Calculated properties

LiAuSn2 (No. 164), (10-10)-oriented surface, 11.3 Å film; r²SCAN; WF: 4.0 eV
Au9HgSn2 (No. 5), (100)-oriented surface, 8.7 Å film; PBE+D3(BJ); WF: 4.6 eV
CaF2-type cobalt disilicide, (111)-oriented surface, 6.1 Å film; WC; WF: 5.1 eV; vs experiment: CoSi2 (Fm-3m): work function 4.77 eV (photoemission in ultrahigh vacuum)
SrCaSi (Pnma), (010) surface, 4.9 Å film; PBEsol; WF: 2.1 eV
oP10-iron tetraboride, (010)-oriented surface, 5.3 Å film; r²SCAN; WF: 5.9 eV
body-centered cubic elemental tantalum, (110)-oriented surface, 7.0 Å film; PBE; WF: 5.0 eV; vs experiment: work function 4.8 eV (bcc, (110) face)
ordered TaSe0.5S1.5, 2D sheet; PBEsol; WF: 5.8 eV
GeSb2Se4 (No. 160), 2D sheet, 2 layers; LDA (remark: doubtful); WF: 5.7 eV
tantalum(III) nitride, (11-20) surface slab, about 7 Å thick, with Nb for the outermost Ta; PBE; WF: 3.6 eV
AlZr (No. 187), (11-20)-oriented surface, 7.7 Å film; vdW-DF; WF: 2.8 eV
TiSnSe4 (No. 12), 2D sheet, 2 layers; LDA; WF: 5.9 eV
wolfram (No. 229), (110)-oriented surface, 4.5 Å film; optB88-vdW; WF: 4.8 eV; vs experiment: work function 5.15 eV (bcc, single crystal, (110) face, contact potential difference)